First-principles data

1. Sc-Ni-Rh-Sn compound Sc3NiRh2Sn3 in P-62m: DFT (r2SCAN) imaginary part of the dielectric constant due to interband transitions at 3 eV 17, imaginary part of the dielectric constant due to interband transitions at 5 eV 8.7
2. lanthanum zinc oxide (La2ZnO4) in C2/m: DFT (r2SCAN) zinc electric field gradient (Vzz) -16.6 ×10²¹ V/m², electric field gradient asymmetry η at the zinc nucleus 0.06, Zn quadrupolar coupling constant CQ (absolute value) 49.0 MHz, highest zero-field quadrupole resonance frequency of the Zn nuclei 14.7 MHz
3. SrLaMnO4 in I4mm: r2SCAN+U enthalpy of formation -3.03 eV atom⁻¹
4. barium strontium gallium silicide (BaSr2Ga2Si2) in Immm: DFT (r2SCAN) imaginary part of the dielectric constant due to interband transitions at 3 eV 12, imaginary part of the dielectric constant due to interband transitions at 5 eV 7.1
5. Cs2MoBr5Cl in Fmm2: r2SCAN+U+rVV10 mh* (∥ b) 1.8 mₑ, m*h,a 2.6 mₑ, c-axis hole effective mass 12 mₑ
6. HgC4N3H5Cl2 in P21/m: r2SCAN+rVV10 mean atomic volume 12.1 A^3/atom; vs lab value: volume = 12.69 Å³/atom (294 K, diffraction)
7. vanadium indium tin carbide (V4InSnC2) in P-6m2: DFT (r2SCAN) number of 3d electrons per vanadium atom in filled states 3.9, mean energy of the filled vanadium 3d states measured from the Fermi level -2.53 eV, number of 5s electrons per indium atom in filled states 1.1, mean energy of the filled indium 5s states measured from the Fermi level -6.09 eV, number of 5p electrons per indium atom in filled states 2.3, mean energy of the filled indium 5p states measured from the Fermi level -3.59 eV
8. Ru-Cu-Al compound Ru5CuAl6 in Immm: DFT (r2SCAN) optical dielectric constant (real part, 633 nm) 1.7, ε″(633 nm) 13
9. silver aluminum telluride (AgAl5Te8) in F-43m: r2SCAN+rVV10 B/G ratio 2.88, vl 3.91 km s⁻¹, transverse speed of sound 1.90 km s⁻¹, average speed of sound 2.14 km s⁻¹, Debye temperature (ΘD) 210 K, theoretical minimum κL 0.47 W/m-K
10. ZnInON in Pmc21: DFT (r2SCAN) number of 3d electrons per zinc atom in filled states 10, barycentre of the filled part of the Zn 3d band referenced to the valence band edge Ev -5.07 eV, number of 5s electrons per indium atom in filled states 0.7, barycentre of the filled part of the In 5s band referenced to the valence band edge Ev -5.47 eV, number of 5p electrons per indium atom in filled states 0.9, barycentre of the filled part of the In 5p band referenced to the valence band edge Ev -3.42 eV
11. nickel hafnium fluoride (NiHfF6) in Fm-3m: r2SCAN+U antiferromagnetic-to-paramagnetic transition temperature 5.3 K, mean-field ordering temperature 7.3 K, θCW -7.4 K, spin-wave bandwidth 1.9 meV, largest spin-wave velocity 1.3 km s⁻¹
12. NiPt2 in Cmcm: DFT (r2SCAN) enthalpy of formation -0.10 eV atom⁻¹
13. Ta-Mo compound Ta4Mo in I4/mmm: DFT (r2SCAN) molybdenum electric field gradient (Vzz) -1.48 ×10²¹ V/m², electric field gradient asymmetry η at the molybdenum nucleus 0.00, Mo quadrupolar coupling constant CQ (absolute value) 0.787 MHz, highest zero-field quadrupole resonance frequency of the Mo nuclei 0.236 MHz
14. copper magnesium tin telluride (Cu2MgSnTe4) in I-42m: r2SCAN+rVV10 E_above_hull 28 meV atom⁻¹, E_coh 3.30 eV atom⁻¹, mass density 5.49 g/cc, heat of formation with spin-orbit effects included -0.349 eV atom⁻¹
15. TiIr2 in Cmmm: DFT (r2SCAN) ωp 5.13 eV, square root of the mean-square Fermi velocity 5.14 ×10⁵ m/s, resistivity–mean free path product (ρλ) 10.2 ×10⁻¹⁶ Ω m², smallest principal plasma frequency 3.86 eV, highest plasma frequency ωp in any direction 5.71 eV, best-axis ρλ 8.35 ×10⁻¹⁶ Ω m²
16. cesium lanthanum yttrium selenide (Cs3LaY2Se6) in C2/m: r2SCAN+rVV10 average Bader volume of Cs 37.6 Å³, average Bader volume of La 22.2 Å³, average Bader volume of Y 15.6 Å³, average Bader volume of Se 38.7 Å³
17. CsSnBi in P63mc: r2SCAN+rVV10 C11 37.1 GPa, C12 17.6 GPa, C13 14.2 GPa, C33 36.5 GPa, C44 15.6 GPa
18. CrFeRh2 in Pmmm: DFT (r2SCAN) C11 365 GPa, C12 174 GPa, C13 58.2 GPa, C22 311 GPa, C23 167 GPa, C33 371 GPa
19. yttrium zinc sulfide (Y5ZnS4) in I4/m: DFT (r2SCAN) S quadrupolar coupling constant CQ (absolute value) 1.60 MHz, highest zero-field quadrupole resonance frequency of the S nuclei 0.875 MHz
20. Y-Pt-Al compound YPt5Al2 in I4/mmm: DFT (r2SCAN) dip position in the reflection spectrum 630 nm, reflectance at the dip minimum 50 %
21. Mg16MoAl12 in R3m: DFT (r2SCAN) average net Bader charge per Mg atom 1.41 e, average net Bader charge per Mo atom -1.63 e, average net Bader charge per Al atom -1.74 e
22. La-Sc-Pt-Sn compound La2ScPt3Sn4 in P-4m2: DFT (r2SCAN) DOS(EF) (with SOC) 0.39 per eV per atom
23. niobium chromium boride (NbCrB4) in P6/mmm: DFT (r2SCAN) Nb 4d projected DOS at the Fermi level (states/eV per Nb atom) 0.48, Cr 3d projected DOS at the Fermi level (states/eV per Cr atom) 0.68, B 2p projected DOS at the Fermi level (states/eV per B atom) 0.070
24. cesium indium chromium chloride (Cs2InCrCl6) in Fm-3m: r2SCAN+U+rVV10 shifted to the HSE06 gap static index of refraction (electronic only) 2.31, ε∞ 5.33, n at 589 nm 2.64, photon energy hν at the 1 per micron onset of direct absorption 1.69 eV, calculated energy difference ΔE (absorption onset minus band gap) 0.00 eV, photon energy hν at the 10 per micron onset of direct absorption 1.79 eV